Simulation summary

Task: estimate the r2SCAN result for Bi4Zn3Ba3 (space group #194) (spin-unpolarized).
Answer: volume 37.9 Å³/atom

Q: What does r2SCAN+rVV10 give for chalcopyrite zinc germanium arsenide?
A: The volume is 22.3 Å³/atom.
In experiments on it, the volume is 22.40 Å³/atom (diffraction).

Task: estimate the r2SCAN result for Ru2B3 (space group #194).
Answer: volume 9.3 Å³/atom
In experiments on it, the volume is 9.36 Å³/atom (diffraction).

Q: What does r2SCAN+rVV10 give for IrSF (space group #12)?
A: The volume is 15.5 Å³/atom.

Task: estimate the PBEsol result for Pd30Ni5B4 (space group #87).
Answer: volume 13.4 Å³/atom

Q: What does r2SCAN give for ReHfBa2N5 (space group #11)?
A: The volume is 16.6 Å³/atom.

Task: estimate the r2SCAN+U result for LaBiFe4O9 (space group Pmc21).
Answer: volume 13.6 Å³/atom

Q: What does r2SCAN+rVV10 give for Ga3Se4 (space group Pnnm)?
A: The volume is 26.8 Å³/atom.

Q: What does r2SCAN give for Al6Cu5LiTe12 (space group #5)?
A: The volume is 27.7 Å³/atom.

Task: estimate the r2SCAN+rVV10 result for Nb2SeO6 (space group C2) (no spin).
Answer: volume 13.5 Å³/atom

Q: What does r2SCAN+U give for Be4CuO5 (space group #131)?
A: The volume is 7.6 Å³/atom.

Task: estimate the r2SCAN result for NiSc3C4 (space group #71).
Answer: volume 11.1 Å³/atom